L12 AuCu₃, Be substitutional on Au (BeAu), 1 of 8 replaced by HSE06 hybrid DFT (remark: doubtful) => density of states within about 0.4 eV of the Fermi energy 0.238 states/eV per atom
Co₂Pt₃Cu (space group P4/mmm) by DFT (PBEsol) => magnetic moment 0.79 μ_B/atom
Mo₂Ru₃Ni (space group P6̄m2) by DFT (PBEsol) => average volume per atom 13.6 Å^3/atom
Au3In3Sn (space group R-3), Ge substituting for Sn, 1 in 4 by HSE06 hybrid DFT => density of states within about 0.4 eV of the Fermi energy 0.334 states/eV per atom
CuAl2-type FeGe₂, Sc substitutional on Ge (ScGe), 1 of 16 replaced by PET-OMat-S (machine-learned potential) => substitution energy -1.21 eV
ScCu3Ga2 (space group P63/mmc) by r²SCAN+rVV10 => density of states within about 0.4 eV of the Fermi energy 0.346 states/eV per atom
HfGeO₄(100) slab (space group P4̄2₁m), slab thickness = 11.6 Å by HSE06 hybrid DFT => calculated minimum direct energy gap 4.841 eV
CuAu₅Sn₄(110) slab (space group I4), slab thickness = 11.8 Å by r2SCAN meta-GGA => density of states within about 0.2 eV of the Fermi energy 0.327 states/eV per atom
V₂SnO₆(112̄0) slab (space group P3̄1m), slab thickness = 9.7 Å by HSE06 hybrid DFT => magnetic moment 0.11 μ_B/atom
HoAu2 (space group I4/mmm), (001) surface, 4.5 Å film by DFT (PBEsol) => magnetic moment 1.18 μ_B/atom
tetragonal PbTiO₃ (space group P4mm), Ga substitutional on Pb (GaPb), 25% Ga substitution by DFT (PBEsol) => calculated largest E_g near the Fermi energy 0.948 eV, calculated E_LUMO − E_HOMO 0.085 eV
Sc₄Pt₃Ga(112̄0) slab (space group R3̄m), slab thickness = 9.3 Å by DFT (PBEsol) => density of states within about 0.2 eV of the Fermi energy 0.716 states/eV per atom
BaGaSnH (space group P3m1) by MS-B86bl => calculated band-gap energy 0.22 eV
Pd₅Ni₇, film, in (100) orientation,, ~12 Å slab cut parallel to {10-12} of the hexagonal parent structure, with Fe occupying the outermost Pd sites by HSE06 hybrid DFT => calculated band-gap energy 0.00 eV
La₆PtZn₅ (space group C2/m), neutral Zn-site vacancy (VZn) (next to 8 La, 2 Pt and 4 Zn), 36-atom supercell, referenced to the pure elements by DFT (PBEsol) => formation energy 0.93 eV
HgTlInPbBr₄ (space group Cm) by DFT (PBEsol) => modulus of rigidity (Hill average) 7.75 GPa, Young's modulus (Voigt–Reuss–Hill average) 20.56 GPa, ΔH_mix relative to HgTl₂PbBr₄ (C2/m) and HgIn₂PbBr₄ (C2/m) -0.106 meV per atom, isotropic Poisson ratio (VRH) 0.327, polycrystalline P-wave velocity 2.094 km/s, transverse elastic wave velocity in the polycrystal 1.062 km/s
Sr₄IrO₆ (space group R3̄c), Se substitutional on O (SeO), 1 of 24 replaced by DFT (PBEsol) => substitution energy 3.35 eV
CdSnZn₂Te₄(100) slab (space group I4̄), slab thickness = 13.0 Å by HSE06 hybrid DFT (remark: doubtful: the cells may differ in a second way, such as a distortion that only some of them made, so their differences needn't come from the stated change) => electron affinity χ 4.00 eV
Ca₂CdSb₂ (space group Pnma) by r2SCAN meta-GGA => average volume per atom 30.0 Å^3/atom [measured: volume = 29.25 Å³/atom (120 K, diffraction)]
Y₈SnSb₃Te₄ (space group R3̄m), neutral Te-on-Sb antisite defect (TeSb), 32-site supercell by r2SCAN meta-GGA => density of states within about 0.4 eV of the Fermi energy 0.375 states/eV per atom
UNi2As2 (space group P4/nmm), (100) surface, 8.3 Å film by DFT-LDA => E_vac − E_F 4.43 eV
Ag4Cu4PO5 (space group C2), far pair by DFT-LDA (remark: doubtful: it includes the strain energy of another functional's geometry) => E_int of the pair (< 0 for attraction) 0.293 eV
Sb₆Se₆Te₂S (space group Cm) by HSEsol => calculated band-gap energy 0.48 eV
Zr5Al3N (space group P63/mcm), Ga substituting for Al, 1 in 12 by r2SCAN meta-GGA => substitution energy -0.49 eV